Calculated properties

The (110) surface of CrIr3 (Pm-3m) was studied in DFT (r2SCAN), where its work function φ equals 4.75 eV.
When PdSe (P42/mbc) is measured, the volume is 19.50 Å³/atom (153 K, diffraction). Within DFT (r2SCAN), palladium(II) selenide (P42/m) is found to have a V/N of 20.1 A^3/atom.
Within r2SCAN+U, CaMn2SnO6 (P42/n) is found to have a magnetic moment of 0.80 μ_B/atom.
Within DFT (r2SCAN), Y3Rh2Si3 (Cmcm) is found to have a formation energy from the elements of -1.06 eV/atom.
The (110) surface of sodium thiophosphate (I-43m) was studied in r2SCAN+rVV10, where its specific surface energy equals 0.44 J m⁻².
lithium calcium silicate (I-42m) was studied in r2SCAN+rVV10, where its calculated electronic band gap equals 6.21 eV.
Sc3Co2Ge3 (Cmcm) was studied in DFT (r2SCAN), where its formation energy from the elements equals -0.73 eV/atom.
The (230) surface of Zn3MoN4 (Pmn21) was studied in DFT (r2SCAN), where its specific surface energy equals 1.06 J m⁻².
Within PBEsol+DMFT at 600 K with a fixed double counting, paramagnetic, Nb3Cr3C (Fd-3m) is found to have an Eg (DMFT, paramagnetic) of 0.0 eV, a m*/m_DFT from DMFT of 1.19, a Sommerfeld constant per formula unit calculated within DMFT of 4.6 mJ/(mol K²), a largest DMFT instantaneous on-site magnetic moment (z component) of 2.06 μB and a largest long-time local moment (z component, paramagnetic DMFT) of 0.23 μB.
SrCaPb6 (P4/mmm) was studied in DFT (r2SCAN), where its crystal density equals 9.32 g cm⁻³, its decomposition energy (negative if stable) equals 8 meV per atom, its cohesion energy equals 3.02 eV/atom and its total density of states (TDOS) at EF equals 0.28 per eV per atom.
Within DFT (r2SCAN), the (011) surface of Ba(N3)Cl (P21/m) is found to have a specific surface energy of 0.30 J m⁻².
Within DFT (r2SCAN), PbSb2O6-type calcium metaantimonate (P-31m) is found to have a shear elastic modulus of 57 GPa and an E of 147 GPa.